First-principles data

Within GGA-PBEsol, B3 AlSb is found to have a volume per atom of 29 Å³/atom. Measurements on it find a volume of 28.86 Å³/atom (diffraction).